Ni2ScYMg (I-4m2, no. 119), on the lattice of MgYScPt2
functional: HSE06
remark: without LO-TO splitting
ω_max(Γ): 320 cm⁻¹

Bi4SeTe5 (R-3m)
functional: LDA
remark: without LO-TO splitting
ω_max(Γ): 150 cm⁻¹

ordered Si0.5Ge0.5 (R3m, no. 160)
functional: PBEsol
remark: without LO-TO splitting
ω_max(Γ): 406 cm⁻¹
experiment: Si0.5Ge0.5 (diamond-type random alloy, Fd-3m): highest zone-centre phonon 490 cm⁻¹ (film, 300 K, Raman scattering)

HfHgLaP3 (P21/m, no. 11)
functional: PBEsol
remark: without LO-TO splitting
ω_max(Γ): 351 cm⁻¹

WTi2 (I4/mmm, no. 139), +1.5% biaxial strain in the (001) plane
functional: HSE06
remark: without LO-TO splitting
ω_max(Γ): 302 cm⁻¹

CuNiTiMg (F-43m, no. 216)
functional: MACE-MPA-0 (machine-learned potential)
remark: without LO-TO splitting
ω_max(Γ): 295 cm⁻¹

PdMoV2 (P4/nmm, no. 129)
functional: MACE-MPA-0 (machine-learned potential)
remark: without LO-TO splitting
ω_max(Γ): 286 cm⁻¹

Zn4MgSe3Te2 (R3m, no. 160)
functional: PET-OMat-S (machine-learned potential)
remark: without LO-TO splitting
ω_max(Γ): 306 cm⁻¹

RuBaAs (P4/nmm, no. 129), on the lattice of BaRuP
functional: HSE06
remark: without LO-TO splitting
ω_max(Γ): 298 cm⁻¹

D019 Fe3Sn (P63/mmc), +5.4% shear strain between [11-20] and [0001]
functional: PBEsol
remark: without LO-TO splitting
ω_max(Γ): 274 cm⁻¹

BaGeN (R-3m, no. 166)
functional: PBEsol
remark: without LO-TO splitting
ω_max(Γ): 315 cm⁻¹

InCu4La (F-43m, no. 216), +2% biaxial strain in the (001) plane, other dimensions held
functional: PBEsol
remark: without LO-TO splitting
ω_max(Γ): 206 cm⁻¹

iron monoboride (P-6m2, no. 187), +2.25% biaxial strain in the (11-20) plane
functional: HSE06
remark: without LO-TO splitting
ω_max(Γ): 604 cm⁻¹

SnPtLaLi (F-43m, no. 216)
functional: PBEsol
remark: without LO-TO splitting
ω_max(Γ): 290 cm⁻¹

IF3 (Cmc21)
functional: PET-MAD-S 1.6+D3(BJ) (machine-learned potential)
remark: doubtful: it relaxed to a cell whose proportions differ from the given one's by over 8%; without LO-TO splitting
ω_max(Γ): 589 cm⁻¹

Ba3La4S9 (R3)
functional: SevenNet-l3i5 (machine-learned potential)
remark: without LO-TO splitting
ω_max(Γ): 316 cm⁻¹